DFT results

MS2 run on dialuminium titanium pentaoxide (No. 58), under 5 GPa finished: conduction-band effective mass = 2.08 mₑ
DFT-r2SCAN run on B19 WIr, [001]–[100] shear strain: +1.12% finished: DOS near EF (about ±0.2 eV) = 0.593 states/eV per atom, average Fermi velocity = 5.668 10⁵ m/s, strain energy = 0.994 meV/atom, shear stress τ = 1.936 GPa
DFT-PBEsol run on VHg2 (I4/mmm) finished: magnetization M = 0.0 Bohr magnetons per atom
HSE12s run on Sr2Ca4SeTe5 (C2/m), -1% uniaxial strain along [010] finished: calculated band gap = 2.4 eV
HSE06+D3 run on ZrAs2O6F2 (No. 164), +1.2% axial strain in the [0001] direction finished: calculated band gap = 5.9 eV
MACE-MPA-0 (machine-learned potential) run on LiNbPt2 (No. 123) finished: volume per atom = 15 Å³ per atom
N12-SX run on Ga2InPAs2 (No. 156), (0001) in-plane biaxial strain of +3% finished: calculated direct gap Eg,dir = 0.880 eV
DFT-r2SCAN run on NaCuZrO3 (No. 63) finished: D_calc = 4.465 g cm⁻³, average nearest-neighbor distance = 2.000 Å, a = 3.328 Å, lattice parameter b = 12.47 Å, cell length c = 8.095 Å, mean first-shell distance ⟨R⟩ for the O site = 1.958 Å
PET-OMat-S (machine-learned potential) run on Pd2AgSb (No. 123) (remark: doubtful: it relaxed to a cell whose proportions differ from the given one's by over 8%) finished: E_form = -0.3 eV atom⁻¹
DFT-r2SCAN run on PdCu15 (No. 187) finished: D_calc = 9.382 g cm⁻³, average nearest-neighbor distance = 2.527 Å, a = 5.095 Å, cell length c = 8.343 Å, average Pd-site bond length (12 nearest neighbors) = 2.571 Å
DFT-r2SCAN run on PtMnO2 (R-3m) finished: D_calc = 10.10 g cm⁻³, average nearest-neighbor distance = 2.001 Å, a = 2.972 Å, cell length c = 18.18 Å, average Mn-site bond length (6 nearest neighbors) = 2.000 Å
vdW-DF-C09 run on In2GaAlSb4 (No. 38) (remark: without LO-TO splitting) finished: ω_max(Γ) = 300 cm⁻¹
DFT-r2SCAN run on PuSi (Pnma) finished: volume per atom = 22 Å³ per atom; vs lab value: volume 21.85 Å³/atom (diffraction)
DFT-r2SCAN run on Cu2Ga4S6IBr (No. 1), under 6 GPa (remark: doubtful) finished: directionally averaged hole effective mass (harmonic mean) = 0.640 mₑ
MS-PBEl run on Fe2PtAlC (No. 123) (remark: doubtful: the cell isn't fully relaxed) finished: volume per atom = 12 Å³ per atom
DFT-HSE06 run on FrRb2TaTe4 (I-42m) finished: calculated direct gap Eg,dir = 2.099 eV, directionally averaged hole effective mass (harmonic mean) = 0.917 mₑ